TiW₃S₄Se₄ [P6̄m2]; MACE-MPA-0 (machine-learned potential) (remark: doubtful: it includes the strain energy of another functional's geometry); formation energy -0.73 eV per atom
TaNb₃As₂Bi₂ [Cm]; PBE (remark: doubtful: it includes the strain energy of another functional's geometry); formation energy -0.13 eV per atom
Sr₆SiGeO₂ [Pmma], Pmma-type order, 67% pairs of dissimilar atoms; PBE+D3 (remark: doubtful: it includes the strain energy of another functional's geometry); formation energy -1.41 eV per atom
Sn2MnO4 [Fmmm]; PBE (remark: doubtful: it includes the strain energy of another functional's geometry); formation energy -1.19 eV per atom
Ga₃Te₂S [P3̄m1], P3m1-type order, 17% pairs of dissimilar atoms; LDA (remark: doubtful: it includes the strain energy of another functional's geometry); formation energy -0.27 eV per atom
Al₃YO₆ [R3]; r²SCAN+D3(BJ); formation energy -3.42 eV per atom
Mo₂W₂Se₇Te [P3m1]; PBE+D3(BJ); formation energy -0.55 eV per atom
SnZrSr₂O₆ [I4/m]; LAK (remark: doubtful: it includes the strain energy of another functional's geometry); formation energy -3.13 eV per atom
Mo₂W₂TiHf [Imm2]; PET-MAD-S 1.6 (machine-learned potential); formation energy -0.08 eV per atom
Mg4TiSiO8 [P3m1]; TPSS (remark: doubtful: it includes the strain energy of another functional's geometry); formation energy -2.85 eV per atom
Sr₂BaS₃ [P3̄m1]; PBEsol; formation energy -2.18 eV per atom
AlGa₇Ag₄ [Amm2]; PBEsol; formation energy -0.01 eV per atom
Ni₄CoB₂Si [I4/mcm]; PBE; formation energy -0.34 eV per atom
lithium niobate [C2/m]; PBE (remark: doubtful: it includes the strain energy of another functional's geometry); formation energy -2.49 eV per atom; vs observed: LiNbO3 (rhombohedral, R3c): formation enthalpy = -1342 kJ/mol (powder, 298 K, oxide melt solution calorimetry with thermochemical cycle)
HfZrPb₂O₆ [P4mm]; revPBE (remark: doubtful: it includes the strain energy of another functional's geometry); formation energy -2.34 eV per atom
TaCr2MoCN3 [P3m1]; PBE; formation energy -0.39 eV per atom